Compound, Symmetry, observed, Functional, Remark, Formation energy [eV per atom]
scandium tantalate, "P2₁, No. 4", -, SCAN, doubtful: it includes the strain energy of another functional's geometry, -3.48
Al₅P₄As, "I4̄m2, No. 119", -, WC, -, -0.58
WNb₂CN₂, "P3m1, No. 156", -, MACE-MPA-0 (machine-learned potential), -, -0.58
Ti₂CCl₂, "P3̄m1, No. 164", -, rVV10, -, -1.51
GeSnPCl, "R3m, No. 160", -, DFT (PBE), doubtful: it includes the strain energy of another functional's geometry, -0.25
PbHgSe₂, "P4/mmm, No. 123", -, PBE+D3(BJ), doubtful: it includes the strain energy of another functional's geometry, -0.32
Sr2TiNbO6, P4/mmm, -, r²SCAN+rVV10, doubtful: it includes the strain energy of another functional's geometry, -3.40
wurtzite GaN, P63mc, formation enthalpy = -130 kJ/mol (a quantity whose measured values have been debated), DFT (PBEsol), -, -0.63
Sn₃CuAu₂, "P6₃/mmc, No. 194", -, rev-vdW-DF2, doubtful: it includes the strain energy of another functional's geometry, -0.07
MgGaInO₄, "R3m, No. 160", -, SevenNet-0 (machine-learned potential), -, -2.04
Cr₂YB₆, "Immm, No. 71", -, MS2, doubtful: it includes the strain energy of another functional's geometry, -0.48
1T-platinum ditelluride, -, "formation enthalpy = -81 kJ/mol (powder, 298.15 K, calorimetry)", DFT (PBEsol), -, -0.42
NbPt2SeTe5, P3m1, -, DFT-LDA, doubtful: it includes the strain energy of another functional's geometry, -0.37
fluorite-type PtGa2, Fm-3m, -, PET-OMat-S (machine-learned potential), -, -0.57
InAg₂, "P6₃/mmc, No. 194", -, RPBE, doubtful: it includes the strain energy of another functional's geometry, 0.05
HfPtS4, P2/m, -, PET-OMAD-S+D3(BJ) (machine-learned potential), -, -1.03
Ag₂IBr, "Imm2, No. 44", -, DFT-LDA, doubtful: it includes the strain energy of another functional's geometry, -0.36
Pt₂S₂SeTe, "P3m1, No. 156", -, rVV10, -, 0.04
antimony selenide, "Pnnm, No. 58", "Sb2Se3 (Pnma): formation enthalpy = -128.7 kJ/mol (298.15 K, weighted average of two determinations, calorimetry)", SevenNet-0+D3(BJ) (machine-learned potential), -, -0.29
tyrrellite (Co₂CuSe₄), -, -, DFT-LDA, -, -0.38
rock-salt TiC, Fm-3m, "formation enthalpy = -184.1 kJ/mol (298.15 K, oxygen bomb calorimetry)", DFT-LDA, -, -1.00
infinite-layer CuSrO₂, "P4/mmm, No. 123", -, SevenNet-l3i5 (machine-learned potential), -, -1.72
TiWGe, P-62m, -, PET-OMat-S (machine-learned potential), -, -0.28
tetragonal SrHfO3, I4/mcm, SrHfO3 (Pnma): formation enthalpy = -426.26 kcal/mol (298 K), DFT (PBEsol), -, -3.48